## wurtzite ClLi
r2SCAN results
volume: 20.6 Å³/atom
expt.: ClLi (Fm-3m): volume 17.00 Å³/atom (diffraction)

## tetragonal O4RhSr2 [No. 139]
PET-OMat-S (machine-learned potential) results
volume: 14.0 Å³/atom

## CoNiSi [P3m1]
PBEsol results
formation energy: -0.54 eV/atom

## rhombohedral perovskite GaLaO3, initial symmetry R3c
vdW-DF-cx results
volume: 11.9 Å³/atom
expt.: volume 11.91 Å³/atom (diffraction)

## tetragonal I2O2PbZr [No. 99]
PBE+D3(BJ) results
computed smallest direct gap: 2.017 eV

## SnGe [P3m1]
GFN1-xTB (tight binding) results
shear modulus (Hill average): 12.07 GPa
Young's modulus (Hill average): 33.89 GPa
elastic constant C11: 69.16 GPa
elastic constant C12: 55.45 GPa
elastic constant C13: 46.12 GPa
elastic constant C33: 98.46 GPa

## monoclinic Se5TaV [No. 6]
PET-MAD-S 1.6 (machine-learned potential) results
volume: 31.2 Å³/atom

## Ba2SnZrO6 [P4/mmm]
PBE results
hole mass (harmonic mean over directions): 1.372 m_e

## bromargyrite (AgBr), -1% equibiaxial strain in (111)
PBEsol results
volume: 22.7 Å³/atom
expt.: unstrained AgBr (Fm-3m): volume 24.04 Å³/atom (diffraction)

## orthorhombic NbO8Ti2Zr [No. 21]
HSE06 results
net magnetic moment: 0.08 μB/atom

## fcc Al
PBEsol results
remark: doubtful
mean distance to the nearest neighbour: 2.839 Å
mean distance from the Al site to its 12 nearest neighbours: 2.839 Å

## Zr3GeO8 [C2/m]
HSE06@PBE results
computed band gap: 3.89 eV